Calculated properties

| crystal | space group | case | measured | functional | remark | result |
|---|---|---|---|---|---|---|
| rock-salt BaS | Fm-3m | +1.6% biaxial strain in the (001) plane | - | PET-OMat-S+D3(BJ) (machine-learned potential) | - | lowest ω_opt(Γ) (< 0 if imaginary) 127.0 cm-1; isotropic average of the lattice thermal conductivity tensor at 300 K 5.341 W/mK; lattice thermal conductivity perpendicular to the c axis at 300 K 4.928 W/mK; c-axis lattice thermal conductivity at 300 K 6.168 W/mK; isotopically pure lattice thermal conductivity κ_pure at 300 K, averaged over x, y and z 5.367 W/mK |
| ordered Cd₀.₅Mg₀.₅S | P3m1 | - | - | PBEsol | - | heat of formation -1.03 eV/atom |
| Rb | Im-3m | +1.6% biaxial strain in the (001) plane | unstrained Rb (Im-3m): band gap 0 eV (a metal, no gap) | PBEsol | - | computed Eg 0.00 eV |
| Al2SeS | R3m | - | - | PET-OMAD-S+D3(BJ) (machine-learned potential) | - | Hill-averaged shear modulus GH 23.76 GPa; E_VRH 59.05 GPa; elastic constant C11 103.7 GPa; elastic constant C12 32.28 GPa; elastic constant C13 12.39 GPa; elastic constant C33 50.75 GPa |
| calcite-type AlBO₃ | - | - | - | PET-OMat-S (machine-learned potential) | - | isotropic average of the lattice thermal conductivity tensor at 300 K 35.10 W/mK; lattice thermal conductivity perpendicular to the c axis at 300 K 35.23 W/mK; c-axis lattice thermal conductivity at 300 K 34.85 W/mK; isotopically pure lattice thermal conductivity κ_pure at 300 K, averaged over x, y and z 35.56 W/mK |
| AlB2-type LuB₂ | - | - | - | PBE | - | electronic density of states near the Fermi level (within about 0.2 eV) 0.287 states/eV per atom; ⟨vF⟩ 6.862 10⁵ m/s |
| ordered Si₀.₅Ge₀.₅O₂ | Cmmm | - | - | HSE06 | - | computed Eg 5.21 eV |
| Ti2VCN2 | P3m1 | - | - | PBE | - | computed Eg 0.00 eV |
| YLi₂B₂C | I4/mmm | - | - | r2SCAN | - | electronic density of states near the Fermi level (within about 0.2 eV) 0.301 states/eV per atom; orientationally averaged unscreened plasma frequency 3.956 eV; ab-plane unscreened plasma frequency 4.435 eV; free-carrier plasma energy in the c direction 2.757 eV; mean ρ0 × λ over crystal directions 16.88 10⁻¹⁶ Ω m²; basal-plane ρλ 13.61 10⁻¹⁶ Ω m² |
| cuprite Cu₂O | - | (001)-plane biaxial strain: -0.5% | unstrained Cu2O (Pn-3m): volume 12.96 Å³/atom (diffraction) | PBEsol | - | volume 12.6 Å3/atom |
| D022 TiAl₃ | I4/mmm | - | a = 3.848 Å (tetragonal), density 3.3 g/cm³ | PBEsol | - | lattice parameter along the a axis 3.816 Å; lattice parameter c 8.556 Å; volumetric mass density 3.434 g/cm³; average nearest-neighbor distance ⟨dNN⟩ 2.698 Å; shortest Al–X distance (X in the first shell) 2.698 Å; longest Al bond length in the first coordination shell 2.866 Å |
| TaMoCS | P3m1 | - | - | PBEsol | - | bulk elastic modulus 258 GPa |
| ZrTi2C3 | I4/mmm | - | - | PBEsol | - | electronic density of states near the Fermi level (within about 0.2 eV) 0.140 states/eV per atom; free-carrier plasma energy in the c direction 3.004 eV; mean ρ0 × λ over crystal directions 31.62 10⁻¹⁶ Ω m²; basal-plane ρλ 32.09 10⁻¹⁶ Ω m²; ρλ along the c-axis 30.71 10⁻¹⁶ Ω m² |
| TiSiC₂ | R3m | - | - | PW91 | - | harmonic mean of the directional hole effective masses 1.405 mₑ |
| rutile SnO2 | P42/mnm | -0.75% biaxial strain in the (001) plane | - | PET-MAD-S 1.6 (machine-learned potential) | - | E_strain 1.360 meV per atom; half-trace of the in-plane stress tensor (compression negative) -2.441 GPa |
| AlRh | P3m1 | - | - | PBEsol | - | electrical resistivity at 300 K 11.9 μΩ cm |
| kotulskite (PdTe) | P63/mmc | at 3 GPa | PdTe (P63/mmc) at ambient pressure: band gap 0 eV (a metal, no gap) | r2SCAN | - | computed Eg 0.00 eV |
| Al₂NP | P4̄m2 | - | - | PET-OMAD-S (machine-learned potential) | - | bulk elastic modulus 123 GPa |
| CdZn₂SSe₂ | I4̄m2 | - | - | PBEsol | - | elastic constant C13 54.82 GPa; elastic constant C33 86.06 GPa; elastic constant C44 31.49 GPa; isotropic Poisson ratio (VRH) 0.336; polycrystalline longitudinal sound velocity 4.305 km s⁻¹; aggregate shear-wave velocity VS 2.142 km s⁻¹ |
| wurtzite ZnO | P63mc | -0.5% biaxial strain in the (0001) plane | unstrained ZnO (P63mc): volume 11.90 Å³/atom (293 K, diffraction) | PBEsol | - | volume 11.7 Å3/atom |
| khatyrkite (Al₂Cu) | - | pressure: 1.5 GPa | Al2Cu (Al2Cu type, I4/mcm) at ambient pressure: band gap 0 eV (a metal, no gap) | LDA | - | computed Eg 0.00 eV |
| TiAgIr₂ | P4/mmm | - | - | r2SCAN | - | lowest ω_opt(Γ) (< 0 if imaginary) 91.09 cm-1 |
| GaBP2 | P3m1 | +3% biaxial strain in the (0001) plane, other dimensions held | - | HSE06@PBE | - | computed Eg (direct) 1.548 eV |
| TaIrCu₂ | P4/mmm | - | - | PBEsol | - | volumetric mass density 15.10 g/cm³; average nearest-neighbor distance ⟨dNN⟩ 2.624 Å; lattice parameter along the a axis 3.710 Å; lattice parameter c 3.996 Å; average distance from the Cu site to its 12 nearest neighbors 2.692 Å |
| zinc-blende BP | - | +2.4% [001] uniaxial strain | unstrained BP (zincblende, F-43m): electron mass 0.67 m_e (300 K) | r2SCAN | - | me* 0.30 mₑ |
| LaRhGa₃ | I4mm | - | - | PBE | - | volume 20.3 Å3/atom |
| fluorite-type LuH₂ | Fm3̄m | - | volume 10.62 Å³/atom (diffraction) | PET-OMAD-S (machine-learned potential) | - | volume 10.2 Å3/atom |
| rock-salt CaS | Fm3̄m | +2.4% [001] uniaxial strain | - | PBE+D3(BJ) | doubtful | me* 0.42 mₑ |
| SrSnP | P4/nmm | - | a = 4.345, c = 8.942 Å (NbCrN type) | r2SCAN | - | lattice parameter along the a axis 4.378 Å; lattice parameter c 8.985 Å; volumetric mass density 4.576 g/cm³; average nearest-neighbor distance ⟨dNN⟩ 2.661 Å |
| ordered Sc₀.₅In₀.₅N | P3m1 | - | - | PBEsol | - | me* 0.20 mₑ |
| zinc-blende InP | F4̄3m | - | hole mass 0.64 m_e (density-of-states) | WC | - | harmonic mean of the directional hole effective masses 0.108 mₑ |
| CsCl-type RhIn | - | - | volume 16.32 Å³/atom (diffraction) | r2SCAN | - | volume 16.6 Å3/atom |